Calculated properties

According to PBEsol, Ag₂Te₂S in C2/m (+3% [010] uniaxial strain) has a mean density of states in a window of roughly ±0.2 eV centred on EF of 0.440 states/eV per atom, a strain energy of 1.499 meV per atom and a uniaxial normal stress (compression negative) of 0.631 GPa.
According to r2SCAN, LiScPdGe in P4̄3m (ε_biax = -0.5% in the (111) plane) has a lattice parameter a of 6.384 angstrom, a density of 5.897 g/cm^3, a mean nearest-neighbor separation of 2.642 angstrom and a lattice strain perpendicular to the (111) planes of 0.545 %.
According to PBEsol, Ag₄TeO₅ in I4 has a ΔEf of -0.4 eV/atom.
According to HSE06, ordered Ta₁.₅Nb₀.₅WCu in Pmm2 has a calculated E_gap of 0.0 eV.
According to r2SCAN, Co₂Si in P6₃/mmc has a V/N of 10 Å³ per atom. Experiment gives Co2Si (Pnma) a volume of 10.89 Å³/atom (diffraction).
At the BLYP level, CrCo₃S₄ in P4̄3m (remark: doubtful: it includes the strain energy of another functional's geometry) shows a ΔEf of -0.4 eV/atom.
According to MACE-MPA-0 (machine-learned potential), MnFe₂Pd₂Ni₇ in Pmm2 has a ΔEf of -0.1 eV/atom.
According to HSE06, FeC4O4 in Ibam has a calculated Eg (direct) of 3.103 eV.
At the PBEsol level, RbLaS₂ in R3̄m shows a Debye characteristic temperature from elastic data of 255.6 K.
At the r2SCAN level, InB3P3As in Cm (-0.5% biaxial strain in the (001) plane) shows a d_max from In to its first coordination shell of 2.439 angstrom and a lattice strain perpendicular to the (001) planes of 0.453 %.
At the MACE-MPA-0 (machine-learned potential) level, TiGeSi2O8 in Pm (remark: without LO-TO splitting) shows a highest-frequency Γ mode without LO–TO splitting of 880 1/cm.
According to LDA, CoPt₂Pd₂ in I4/mmm (5 GPa) has a mean density of states in a window of roughly ±0.2 eV centred on EF of 1.296 states/eV per atom, a spin polarization near the Fermi level of -12.27 % and a highest spin moment of any atom of 1.957 Bohr magnetons.
At the HSE06@PBE level, Y₄SiO₈ in C2/m (1.5 GPa) shows a calculated E_gap of 5.2 eV.
At the PET-MAD-S 1.6 (machine-learned potential) level, SrAg₆As₂ in P4/mmm (remark: without LO-TO splitting) shows a highest-frequency Γ mode without LO–TO splitting of 158 1/cm.
According to r2SCAN, SnReTe₄ in P2/m (remark: doubtful: it includes the strain energy of another functional's geometry) has a ΔEf of 0.0 eV/atom.
According to N12-SX, PbBi2Te2Se2 in P2/m (+3% uniaxial strain along [100], other dimensions held) has a calculated Eg (direct) of 0.933 eV.
At the evGW0@r2SCAN level, Ga₄AlInN₆ in Cmmm (+1.6% strain along [001], no Poisson relaxation) shows a calculated E_gap of 1.2 eV.
According to HSE06+D3, SeO₂ in P2₁2₁2₁ (1 GPa) has a lattice parameter a of 4.275 angstrom, a cell parameter along the b axis of 5.068 angstrom, a length of lattice vector c of 7.969 angstrom, a density of 4.269 g/cm^3, a mean nearest-neighbor separation of 1.671 angstrom and a shortest center-to-vertex distance in the O coordination polyhedron of 1.618 angstrom. Experiment gives SeO2 (downeyite, P42/mbc) at ambient pressure a density of 4.15 g/cm³.
At the SCAN level, ordered CaAuAs₀.₅Sb₀.₅ in P3m1 (ε_biax = +2% in the (0001) plane) shows a mean density of states in a window of roughly ±0.2 eV centred on EF of 0.082 states/eV per atom.
At the r2SCAN+rVV10 level, CrAsS₂ in C2/m shows a mean density of states in a window of roughly ±0.4 eV centred on EF of 0.234 states/eV per atom and a highest spin moment of any atom of 2.787 Bohr magnetons.
At the r2SCAN level, Ni₃Te₄ in R3̄m (10 GPa) shows a lattice parameter a of 3.669 angstrom, a length of lattice vector c of 33.17 angstrom, a density of 8.843 g/cm^3, a mean nearest-neighbor separation of 2.531 angstrom, a shortest center-to-vertex distance in the Te coordination polyhedron of 2.489 angstrom and a d_max from Te to its first coordination shell of 2.609 angstrom.
According to PBEsol, SrZnYTaO6 in F-43m (remark: doubtful: two programs disagree under PBEsol) has an electron effective mass m* of 0.73 m₀.
According to r2SCAN+D3(BJ), TiPt₂Se₃Te₃ in P31m has a lattice parameter a of 6.545 angstrom, a length of lattice vector c of 6.006 angstrom, a density of 7.883 g/cm^3, a mean nearest-neighbor separation of 2.564 angstrom, a shortest center-to-vertex distance in the Te coordination polyhedron of 2.650 angstrom and a d_max from Te to its first coordination shell of 2.836 angstrom.
According to r2SCAN, Ba2SnO2Se2 in P21/m has a density of 5.549 g/cm^3, a mean nearest-neighbor separation of 2.343 angstrom, a lattice parameter a of 7.017 angstrom, a cell parameter along the b axis of 6.393 angstrom, a length of lattice vector c of 8.098 angstrom and a cell angle beta (conventional cell) of 106.1 deg.